Simulation summary

According to DFT (PBE), rhombohedral ZnBi2SiO6 [R3] has an E_f of -1.57 eV/atom.

According to rev-vdW-DF2, dhcp Au has an average DOS within approximately ±0.2 eV of the Fermi level of 0.290 states/eV per atom.

At the DFT (PBE) level, orthorhombic PbHfS3 [Pnma] shows a volume of 24.8 Å³/atom. Experiment gives it a volume of 23.40 Å³/atom (diffraction).

At the HSE06@PBE level, MoSTe [R3m] shows a calculated energy gap of 0.89 eV.

According to DFT (PBEsol), trigonal GaTaCGe [P3m1] (at 1.5 GPa) (remark: doubtful) has a cell parameter along the c axis of 14.71 Å.

According to rigid-ion Morse (force field), monoclinic GeSi2O6 [C2] (-3% uniaxial strain along [100]) has an E_strain of 2.226 meV atom⁻¹ and a longitudinal stress in uniaxial tension (+) or compression (−) of -1.695 GPa.

At the DFT (PBEsol) level, fcc Co shows a K0 of 246 GPa. Experiment gives it a bulk modulus of 182 GPa (300 K).

At the DFT (r2SCAN) level, cubic Cu2O [Pn-3m] shows a calculated energy gap of 0.78 eV. In experiments on it, the optical gap is 2.0 eV (cuprite, cubic Pn-3m, single crystal, 300 K, Cu K-edge RIXS).

According to DFT (PBE), FeCoB2 [I-4m2] (-2.25% biaxial strain in the (001) plane) has a calculated energy gap of 0.00 eV.

At the PET-OMat-S (machine-learned potential) level, rhombohedral CrVO3 [R3c] (-0.5% biaxial strain in the (0001) plane) shows an E_strain of 0.536 meV atom⁻¹ and a mean in-plane stress σ∥ (positive = tensile) of -1.624 GPa.

At the DFT (PBE) level, Ti2CN [P4/mmm] (-0.8% uniaxial strain along [100]) shows a volume of 9.8 Å³/atom.

At the DFT (PBE) level, rhombohedral InLuO3 [R32] shows a density of 8.169 g/cc, a mean nearest-neighbour (NN) spacing of 2.182 Å, a unit cell dimension a of 5.618 Å, a cell parameter along the c axis of 15.07 Å and an In-site bond length averaged over the 6 nearest neighbours of 2.238 Å. In experiments on InLuO3 (P63cm), the density is 8.3 g/cm³.

According to DFT (PBEsol), trigonal LaYO3 [P3m1] (+0.75% biaxial strain in the (10-10) plane) has a calculated energy gap of 3.97 eV.

According to DFT (PBE), Cd2Zn2S3Se [P3m1] has a min. optical phonon freq. at Γ (imag. as negative) of 35.60 1/cm.

At the DFT (PBEsol) level, tetragonal TiNbO4 [P-4m2] (at 6 GPa) shows a unit cell dimension a of 3.424 Å, a cell parameter along the c axis of 4.979 Å, a density of 5.824 g/cc, a mean nearest-neighbour (NN) spacing of 1.958 Å, a shortest Ti–X distance (X in the first shell) of 1.957 Å and a largest Ti–ligand distance in the first coordination shell of 1.957 Å.

According to revTPSS, B1 HfN has an E_f of -1.86 eV/atom. Experimentally, it has a formation enthalpy of -373.6 kJ/mol (cubic, 298 K).

According to vdW-DF-cx, rhombohedral Pb2ZrTiO6 [R3m] has an E_f of -2.64 eV/atom.

According to PW91, marcasite-type RuAs2 [Pnnm] (+2.4% biaxial strain in the (001) plane) has an E_strain of 22.17 meV atom⁻¹ and a mean in-plane stress σ∥ (positive = tensile) of 8.258 GPa.

At the MACE-MPA-0 (machine-learned potential) level, hexagonal Mg2Ni [P6222] shows an E_f of -0.17 eV/atom. Measurements on Mg2Ni (P6222) find a formation enthalpy of -51.9 kJ/mol.

According to PBE+D3(BJ), cubic In4SbN3 [P-43m] has an average DOS within approximately ±0.2 eV of the Fermi level of 0.255 states/eV per atom.

At the PET-OMAD-S (machine-learned potential) level, orthorhombic SiC [Imm2] shows a volume of 11.2 Å³/atom. In experiments on SiC (R3m), the volume is 10.34 Å³/atom (diffraction).

According to PET-MAD-S 1.6 (machine-learned potential), orthorhombic TaNb4N5 [Amm2] (+0.8% biaxial strain in the (001) plane) has a volume of 11.0 Å³/atom.

At the SevenNet-0 (machine-learned potential) level, monoclinic ZrTa2C3 [P2_1/m] (-1% uniaxial strain along [001]) shows an E_strain of 0.941 meV atom⁻¹ and a longitudinal stress in uniaxial tension (+) or compression (−) of -2.537 GPa.

According to DFT (PBE), MgZnO2 [Pmn21] (-0.8% biaxial strain in the (001) plane) has a calculated smallest valence-to-conduction band gap at the same k-point of 1.787 eV. In the lab, MgZnO2 (alloy, P63mc) shows a band gap of 4.5 eV (film).